DFT results

With optB88-vdW, we obtain for MoPt3 (space group #123) a computed E_g of 0.00 eV.
With PBEsol+DMFT, we obtain for ScCo4Zn (space group #216) a computed E_g of 0.00 eV.
Calculations on ordered Mg0.5Zn0.5Te (space group #115) (-2.25% (001) biaxial strain, out-of-plane dimension fixed) with DD-RSH-CAM yield a computed E_g of 3.20 eV.
With SCAN, we obtain for Ba3MgO (space group Pm-3m) a computed E_g of 0.00 eV.
With HSE06, we obtain for NbMo7C4 (space group #156) a computed E_g of 0.00 eV.
In experiments on GeSe (Pnma), the band gap is 1.0 eV (single crystal, optical absorption). Calculations on GeSe (space group #87) with HSE06 yield a computed E_g of 1.54 eV.
With evGW0@r²SCAN, we obtain for tetragonal PbTiO3 (space group P4mm) (+1% biaxial strain in the (110) plane) a computed E_g of 3.53 eV.
Calculations on CsNbBr6 (space group #166) with PBEsol yield a computed E_g of 1.23 eV.